How well do first-principles methods describe Y3Ni4B4C3 (I4/mmm)?

Volume. Calculations give 11.39 Å³/atom with r2SCAN+rVV10, 11.6 Å³/atom with GGA-PBE and 11.46 Å³/atom with r2SCAN meta-GGA. In the lab it is 11.59 Å³/atom (diffraction).